Calculations on Zn3Sn2S3Se2 (space group #160) with PET-OMat-S (machine-learned potential) yield a volume of 26.4 Å³/atom. Calculations on Sn4CuPd2Ni (space group #12) with PET-MAD-S 1.6 (machine-learned potential) yield a volume of 18.9 Å³/atom. With rMS-RPBEl, we obtain for B2 PdAl (space group Pm-3m) (+0.5% uniaxial strain along [111]) a volume of 14.3 Å³/atom. With MS1, we obtain for ordered Ta0.5Nb0.5 (space group #129) a volume of 17.7 Å³/atom. Calculations on Al2NiRh (space group #225) with rSCAN yield a volume of 12.6 Å³/atom. Calculations on MgAl2GeO6 (space group P-3m1) (-1.6% biaxial strain in the (0001) plane) with LDA yield a volume of 10.1 Å³/atom. Calculations on K2CdGe (space group Cmcm) (at 2 GPa) with MACE-MPA-0 (machine-learned potential) yield a volume of 30.9 Å³/atom. Calculations on C12H12O4 (space group #12) (under an applied pressure of 3 GPa) with PET-OMat-S+D3(BJ) (machine-learned potential) yield a volume of 7.6 Å³/atom. Experiment gives C12H12O4 (C2/m) at ambient pressure a volume of 9.20 Å³/atom (293 K, diffraction). With PBEsol, we obtain for Co4Rh5Zn (space group P4/mmm) a volume of 12.3 Å³/atom. With MS-PBEl, we obtain for InTi2N MAX phase (ε_biax = +3% in the (0001) plane) a volume of 14.9 Å³/atom. With PBEsol, we obtain for CsGeTaS5 (space group #2) (under an applied pressure of 1 GPa) a volume of 24.5 Å³/atom. Calculations on Ni2Ru4Lu5Y (space group #139) (under an applied pressure of 1.5 GPa) with SevenNet-0 (machine-learned potential) yield a volume of 18.3 Å³/atom. With r²SCAN+rVV10, we obtain for CoAg2I4 (space group #111) (↑↑ spin arrangement) a volume of 36.1 Å³/atom. With PET-OMAD-S+D3(BJ) (machine-learned potential), we obtain for BeCu2GeSe4 (space group I-4) a volume of 19.2 Å³/atom. With LDA, we obtain for CuCoAgIr (space group #156) a volume of 13.0 Å³/atom. Calculations on MnGe4S5 (space group #79) (alternating spin-up and spin-down (001) planes) with PBEsol yield a volume of 18.6 Å³/atom. Calculations on γ-U with PET-OMat-S (machine-learned potential) yield a volume of 20.2 Å³/atom. In the lab, it shows a volume of 22.22 Å³/atom (diffraction). Calculations on Sn7Ni2La3 (space group #65) (-2.4% axial strain in the [010] direction) with r2SCAN yield a volume of 24.5 Å³/atom. Calculations on Y6ScBN8 (space group P2/m) with r2SCAN yield a volume of 13.4 Å³/atom. Calculations on α-Co (space group #194) with TM yield a volume of 10.4 Å³/atom. When Co (P63/mmc) is measured, the volume is 11.07 Å³/atom (diffraction). With PET-OMAD-S (machine-learned potential), we obtain for orthorhombic perovskite TiCdO3 (space group #62) (-1.6% axial strain in the [001] direction) a volume of 10.8 Å³/atom. Experiment gives unstrained TiCdO3 (Pna21) a volume of 11.03 Å³/atom (diffraction). Calculations on Ga4Ni4Ru3FeMn4 (space group #215) (-0.75% axial strain in the [111] direction) with r2SCAN yield a volume of 12.4 Å³/atom. With PBEsol, we obtain for ordered Si0.375Ge0.625O2 (space group #1) a volume of 12.6 Å³/atom. With r2SCAN, we obtain for La4Ag3Au (space group P4/mmm) (at 1 GPa) a volume of 27.1 Å³/atom. Calculations on MnGa4CuSe8 (space group #160) (ε_biax = +3% in the (0001) plane) with SevenNet-0 (machine-learned potential) yield a volume of 22.8 Å³/atom. Calculations on Pt3Ti2 (space group #63) (+1.6% axial strain in the [001] direction) with PET-MAD-S 1.6 (machine-learned potential) yield a volume of 15.8 Å³/atom. Calculations on PdCo2TiSi5 (space group #156) with PBEsol yield a volume of 14.0 Å³/atom. Calculations on C20H24N4O10 (space group #2) with PET-MAD-S 1.6+D3(BJ) (machine-learned potential) yield a volume of 9.2 Å³/atom. Experiment gives C20H24N4O10 (P-1) a volume of 9.40 Å³/atom (90 K, diffraction). With r²SCAN+D3(BJ), we obtain for CIN (space group Pmmn) a volume of 26.1 Å³/atom. With r²SCAN+D3(BJ), we obtain for ordered W0.75Mo0.25Se1.5Te0.5 (space group #25) a volume of 21.8 Å³/atom. With EAM (force field), we obtain for Co4Ti3 (space group #139) a volume of 13.7 Å³/atom. Calculations on Al7P6Sb (space group #160) with r2SCAN yield a volume of 21.6 Å³/atom.